Formula	Space group	Case	Functional	V/N [Å³ per atom]	observed
In4PAsSb2	Cm, monoclinic	-	TM	30	-
Ta2O5	Cmmm	+2.4% biaxial strain in the (010) plane	SevenNet-l3i5 (machine-learned potential)	15	unstrained Ta2O5 (Pmmm): volume = 12.73 Å³/atom (diffraction)